With HLE17, we obtain for a two-dimensional structure of La2GeI2 in P-3m1 (layer count 1) an electron affinity of 5.36 eV. Calculations on N at the C position (NC) in Ti6GaC in R-3 (substituted fraction x = 1/4) with r2SCAN meta-GGA yield a substitution energy of -2.17 eV. With DFT (PBEsol), we obtain for Cu at the Ni position (CuNi) in NiTeO in P4/nmm (substituted fraction x = 1/8) a cell length a of 3.752 Å, a c of 7.381 Å, an average distance from the dopant site to its 4 nearest neighbors of 2.143 Å and a volumetric strain based on volume per atom of -1.229 %. Calculations on Ti3Ir2NiGa2Si in Amm2 with r2SCAN meta-GGA yield an average volume per atom of 14.3 A^3/atom. Calculations on a (11-20)-oriented Zn3S2Se surface in P3m1 (5.8 Å thick film) with r2SCAN meta-GGA yield an ionization potential (IP) of 6.14 eV. Calculations on a (010)-oriented Mn2Co3Al surface in Cmmm (17.8 Å thick film) with r2SCAN meta-GGA yield a surface energy σ of 2.73 J m-2. Calculations on a (010)-oriented Ge3Se4 surface in C2/m (5.6 Å thick film) with r2SCAN meta-GGA yield a mean nearest-neighbour (NN) spacing of 2.488 Å, a slab thickness between the outermost nuclei of 3.745 Å and a minimum atomic pair distance r_min of 2.424 Å. Calculations on W2VSnS8 in Imm2 with r²SCAN+D3(BJ) yield a DOS near EF (about ±0.4 eV) of 0.206 states/eV per atom, a spin polarization P close to the Fermi level of 34.47 % and a maximum local spin moment of 1.239 Bohr magnetons. With DFT (PBEsol), we obtain for YInSn in P3m1 a formation energy per atom of -0.47 eV atom⁻¹. Calculations on a neutral Pt vacancy (VPt) (site 1 of 4) in MnPt9Sn2 in P4/mmm (24 atoms/cell) with r2SCAN meta-GGA yield a DOS near EF (about ±0.4 eV) of 0.629 states/eV per atom, a spin polarization P close to the Fermi level of 14.66 %, a total spin moment per cell of 9.819 Bohr magnetons and a maximum local spin moment of 4.233 Bohr magnetons. Calculations on Hg substituting for In in alpha′-Ag3In in Pm-3m (1 in 8) with r2SCAN meta-GGA yield a substitution energy of 0.15 eV. With TASK, we obtain for the (10-10) surface of AgAlSe2 in R-3m (5.4 Å film) an E_vac − EF of 5.02 eV. With DFT (PBEsol), we obtain for Fe7Ga3 in P-1 a DOS near EF (about ±0.4 eV) of 0.735 states/eV per atom, a spin polarization P close to the Fermi level of -36.39 % and a maximum local spin moment of 2.327 Bohr magnetons. With r2SCAN meta-GGA, we obtain for a neutral Bi-on-Pd antisite (BiPd) in Ba5Pd2Bi in Fmmm (32 atoms/cell) a mean outward relaxation of the nearest neighbours around the defect of 0.130 Å and a max. displacement of host atoms of 0.231 Å. With r2SCAN meta-GGA, we obtain for a (10-10)-oriented CoPt2Cu surface in R-3m (7.8 Å thick film) a magnetic moment of 0.67 μB/atom. Calculations on Hf6CO2 in P-31m with vdW-DF2 yield a calculated band-gap energy of 0.00 eV. Calculations on a neutral Au-on-I antisite (AuI) in Sr4AuN2I in R-3m (relative to the pure elements, supercell of 32 atoms) with HSE06 hybrid DFT (remark: doubtful: it includes the strain energy of another functional's geometry) yield a formation enthalpy of 2.48 eV. With DFT-LDA, we obtain for ZrMoGe in Pnma (remark: doubtful: it includes the strain energy of another functional's geometry) a formation energy per atom of -0.64 eV atom⁻¹. Calculations on As at the N position (AsN) (site 3 of 5) in InGa5N5Sb in P3m1 (substituted fraction x = 1/15) with r2SCAN meta-GGA yield a substitution energy of 1.30 eV. Calculations on HfFeGe in P4/nmm with DFT (PBEsol) yield an average volume per atom of 15.3 A^3/atom. Calculations on the (110) surface of Sc2TiZn3 in P4/mmm (13.7 Å film) with SOGGA yield a calculated band-gap energy of 0.00 eV. Calculations on Zr2MnRh in P4/mmm with MACE-MPA-0 (machine-learned potential) yield a c44 of 41.43 GPa, a Hill-averaged Poisson ratio of 0.327, a polycrystalline P-wave velocity of 4.989 km s⁻¹, a transverse acoustic velocity vT in polycrystalline form of 2.528 km s⁻¹ and a Debye characteristic temperature from elastic data of 328.5 K. Calculations on Au4InSb in P2/c with r2SCAN meta-GGA yield a cell length a of 7.026 Å, a unit-cell parameter b of 6.648 Å and a c of 5.621 Å. Calculations on S at the O position (SO) in Sr2ZrAlO6 in I4/mmm (substituted fraction x = 1/18) with HSEsol (remark: doubtful: the cell isn't fully relaxed) yield a DOS near EF (about ±0.4 eV) of 0.332 states/eV per atom. Calculations on a thin film exposing the (100) face of TaRu2Ge (≈8-Å-thick layer with the outermost Ru substituted by Cu, indices in the ordered crystal's lattice basis) with HSE12 yield a calculated band-gap energy of 0.00 eV. Calculations on a (11-20)-oriented Pb2CdSnSe4 surface in R3m (10.5 Å thick film) with HSE12 yield an ionization potential (IP) of 5.13 eV. With HSE06 hybrid DFT, we obtain for N substituting for C in Ge3SiC in C2/m (1 in 6) a DOS near EF (about ±0.4 eV) of 0.106 states/eV per atom. Calculations on stannite Cu2ZnSnS4 with vdW-DF-cx yield a c44 of 39.77 GPa, a Hill-averaged Poisson ratio of 0.335, a polycrystalline P-wave velocity of 5.024 km s⁻¹, a transverse acoustic velocity vT in polycrystalline form of 2.504 km s⁻¹ and a Debye characteristic temperature from elastic data of 307.6 K. In the lab, Cu2ZnSnS4 (I-4) shows a Debye temperature of 302 K (single crystal, calorimetric, heat capacity below 7 K). Calculations on a (110)-oriented Nb2CN surface in Cmc21 (4.1 Å thick film) with MS-B86bl (remark: doubtful: it includes the strain energy of another functional's geometry) yield a surface energy σ of 2.34 J m-2. With BEEF-vdW, we obtain for Y at the Zr position (YZr) (site 3 of 3) in Zr5Ru in P4/mmm (substituted fraction x = 1/20) a substitution energy of 0.49 eV. Calculations on Ag at the Cu position (AgCu) in YCuSTe in R-3m (12.5% Ag substitution) with vdW-DF2 yield a calculated max. energy gap near EF of 1.151 eV and a calculated HOMO-LUMO energy gap ΔEHL of 1.151 eV. With HSE06 hybrid DFT, we obtain for a neutral As vacancy (VAs) (site 2 of 4) in CoPdAs6 in C2/m (32 atoms/cell) a DOS near EF (about ±0.4 eV) of 0.240 states/eV per atom.